{"compound": "AuInNi2", "space_group": "Fm-3m", "method": "PBEsol+DMFT", "theoretical VBM–CBM gap [eV]": 0.0}
{"compound": "As8Hf3Sc5", "space_group": "R-3m", "method": "r2SCAN+rVV10", "DOS near EF (about ±0.4 eV) [states/eV per atom]": 0.321}
{"compound": "C6F15P", "space_group": "R-3", "system": "at 3 GPa", "method": "LDA", "theoretical VBM–CBM gap [eV]": 4.7}
{"compound": "FeO4Sb", "space_group": "I41md", "system": "spins alternating (001) planes", "method": "HSE06", "theoretical VBM–CBM gap [eV]": 2.8}
{"compound": "2H delafossite AgAlO2", "system": "-1.2% biaxial strain in the (11-20) plane", "method": "PBEsol", "atomic volume [Å3/atom]": 11, "expt.": "unstrained AgAlO2 (P63/mmc): volume 11.09 Å³/atom (diffraction)"}
{"compound": "Al4As3InSb2", "space_group": "I-4m2", "method": "SevenNet-0 (machine-learned potential)", "bulk modulus K [GPa]": 53}
{"compound": "Al2As2In3Sb3", "space_group": "Cm", "method": "HSE06", "theoretical lowest direct band-gap energy E_dir [eV]": 0.807}
{"compound": "Fr2AsOF5", "space_group": "I4mm", "system": "at 3 GPa", "method": "r2SCAN", "remark": "doubtful", "mh* (harmonic average over directions) [mₑ]": 2.014}
{"compound": "MgCdO2", "space_group": "P4/nmm", "method": "PBEsol", "remark": "doubtful", "mh* (harmonic average over directions) [mₑ]": 0.737}
{"compound": "Pd6TiY2", "space_group": "P6/mmm", "method": "MACE-MPA-0 (machine-learned potential)", "C11 [GPa]": 158.8, "C12 [GPa]": 161.8, "C13 [GPa]": 58.32, "C33 [GPa]": 110.8, "C44 [GPa]": -3.10}
{"compound": "Co2Pt", "space_group": "Cmcm", "system": "-1.2% uniaxial strain along [100]", "method": "LDA", "atomic volume [Å3/atom]": 12}
{"compound": "S2Sn", "space_group": "P21/c", "method": "HSE06", "theoretical VBM–CBM gap [eV]": 2.9, "expt.": "S2Sn (P-3m1): band gap 2.28 eV (single crystal, p-type, halogen-free vapor transport, 5% excess sulfur)"}
{"compound": "GdTe2", "space_group": "P4/nmm", "system": "+2% uniaxial strain along [001], other dimensions held", "method": "PBEsol", "theoretical VBM–CBM gap [eV]": 0.0}
{"compound": "C2H4N2Se2", "space_group": "P21/c", "method": "rVV10", "mh* (harmonic average over directions) [mₑ]": 1.226}
{"compound": "Cu2DySi2", "space_group": "I4/mmm", "system": "+2% uniaxial strain along [001], other dimensions held", "method": "PBEsol", "remark": "doubtful: the run may have ended in a false, metastable or unconverged electronic or spin state", "net magnetization [Bohr magnetons per atom]": 0.9}
{"compound": "InZnVF6", "space_group": "P312", "system": "spins alternating (0001) planes", "method": "r2SCAN", "largest local magnetic moment (spin contribution) [Bohr magnetons]": 1.904, "energy difference E − EFM (reference initialized as FM) [meV per V atom]": 7.46}
{"compound": "InIrY", "space_group": "C2/m", "method": "r2SCAN", "bulk modulus K [GPa]": 86}
{"compound": "1T-PtSe2", "space_group": "P-3m1", "system": "+0.75% biaxial strain in the (0001) plane", "method": "rev-vdW-DF2", "atomic volume [Å3/atom]": 21, "expt.": "unstrained PtSe2 (P-3m1): volume 20.18 Å³/atom (diffraction)"}
{"compound": "Br6CsTa", "space_group": "C2/m", "method": "mBEEF", "atomic volume [Å3/atom]": 41}
{"compound": "La2Si2O7", "space_group": "P21", "method": "r2SCAN", "remark": "doubtful", "mh* (harmonic average over directions) [mₑ]": 2.805}
{"compound": "Sr2PdPt5Al4", "space_group": "Cmmm", "method": "HSE06", "remark": "doubtful", "DOS near EF (about ±0.4 eV) [states/eV per atom]": 0.199}
{"compound": "Ag5Sc4Zr", "space_group": "P4/mmm", "method": "LDA", "DOS near EF (about ±0.2 eV) [states/eV per atom]": 0.982}
{"compound": "Al4Co5", "space_group": "I4/mmm", "system": "on the lattice of Fe4Co5", "method": "HSE12s", "net magnetization [Bohr magnetons per atom]": 0.8}
{"compound": "cubic I6K2Sn", "method": "PET-MAD-S 1.6 (machine-learned potential)", "atomic volume [Å3/atom]": 43}
{"compound": "CaInIr", "space_group": "Pnma", "method": "HSE06", "formation enthalpy [eV per atom]": -0.5}
{"compound": "H2KO3PTe", "space_group": "Cm", "method": "MACE-MPA-0 (machine-learned potential)", "softest optical mode frequency at q = 0 (negative if unstable) [1/cm]": 53.60}
{"compound": "COS", "space_group": "R3m", "system": "at 3 GPa", "method": "HSE06+BSE", "binding energy of the first direct exciton [eV]": 2.892, "energy of the first bright exciton [eV]": 4.931, "index of refraction n at a wavelength of 589 nm accounting for electron-hole attraction": 1.941, "expt.": "COS (R3m): refractive index 1.574 (film, at 670 nm, 50 K, two-angle laser interferometry)"}
{"compound": "AlSb5Y4", "space_group": "I4/m", "method": "PBEsol", "formation enthalpy [eV per atom]": -0.8}
{"compound": "Al5CoNi4", "space_group": "P3m1", "method": "HSE06", "theoretical VBM–CBM gap [eV]": 0.0}
{"compound": "AgGaO8Se2", "space_group": "C2/m", "system": "+1.2% uniaxial strain along [001]", "method": "MACE-MPA-0 (machine-learned potential)", "atomic volume [Å3/atom]": 15}
{"compound": "InN", "space_group": "F-43m", "system": "+2.25% shear strain between [110] and [001]", "method": "rVV10", "E(ε) − E(0) [meV atom⁻¹]": 1.898, "shearing stress [GPa]": 1.680}
{"compound": "GaInTa4", "space_group": "C2/m", "system": "+1% biaxial strain in the (001) plane", "method": "CHGNet 0.3.0 (machine-learned potential)", "remark": "doubtful: it relaxed to a cell whose proportions differ from the given one's by over 8%", "atomic volume [Å3/atom]": 18}